- orthorhombic chromium niobate (Cmmm, #65), spins alternating (010) planes: DFT-PBE density of electronic states g(E) within roughly 0.4 eV on either side of the Fermi level 0.170 states/eV per atom, largest single-site spin moment (m_max) 2.326 Bohr magnetons, E − E(FM start) 1.54 meV per Cr atom
- SnSi2Ge3 (P3m1): DFT (LDA) density of electronic states g(E) within roughly 0.2 eV on either side of the Fermi level 0.061 states/eV per atom
- orthorhombic CrNbSe4 (Cmmm, #65): DFT-PBE (remark: doubtful: differences from other cells or methods may come from unequal k-meshes, smearings or other settings) largest single-site spin moment (m_max) 2.338 Bohr magnetons
- monoclinic SnGe2SiO8 (C2, #5): DFT-PBE (remark: without LO-TO splitting) top zone-centre optical mode 1015 cm⁻¹
- monoclinic Zr2Ti3N5 (C2/m, #12), -2.4% uniaxial strain along [001]: DFT-PBE lattice constant a 10.34 Å, lattice constant b 3.137 Å, lattice parameter c 7.447 Å, crystal density 6.210 g cm⁻³, mean NN distance 2.131 Å, shortest Zr nearest-neighbour distance 2.197 Å
- rhombohedral BiSbSeTe2 (R3m, #160), +2.4% uniaxial strain along [0001]: GW (G0W0@PBEsol) calculated lowest direct bandgap 0.182 eV
- trigonal AgCuCl2 (P3m1, #156), +2.4% biaxial strain in the (0001) plane: GFN1-xTB (tight binding) calculated lowest direct bandgap 1.778 eV
- trigonal CoRuNiSi6 (P3m1, #156): DFT-PBEsol formation energy per atom -0.5 eV atom⁻¹
- hexagonal Mg2MoN2F (P-6m2, #187): DFT-PBE density of electronic states g(E) within roughly 0.2 eV on either side of the Fermi level 0.394 states/eV per atom
- BaB2S4 (Cc), +2.4% biaxial strain in the (100) plane: PBEsol+D3 average volume per atom 21 Å³/atom; vs measured: unstrained BaB2S4 (Cc): volume 20.99 Å³/atom (diffraction)
- rhombohedral LaGaSc2O6 (R3, #146): vdW-DF-cx (remark: doubtful) conduction-band effective mass 2.95 m₀
- orthorhombic RuNiSi2 (Pmn21, #31): PET-OMat-S (machine-learned potential) (remark: without LO-TO splitting) top zone-centre optical mode 469 cm⁻¹
- trigonal SiGe (P3m1, #156): HSEsol calculated E_g 0.8 eV; vs measured: Si0.5Ge0.5 (alloy, amorphous): optical gap 1.45 eV (film, hydrogenated a-Si,Ge:H, about 50 at.% Ge, glow discharge, Tauc plot)
- rhombohedral HfSiC2 (R3m, #160): DFT (LDA) (remark: doubtful) harmonic average of the effective mass of holes over crystal directions 1.156 m₀
- tetragonal YLuAl2O6 (I-42m, #121): DFT-r2SCAN conduction-band effective mass 0.67 m₀
- trigonal Sc2TeSe (P3m1, #156): PBE+D3(BJ) c33 79.85 GPa, c44 27.18 GPa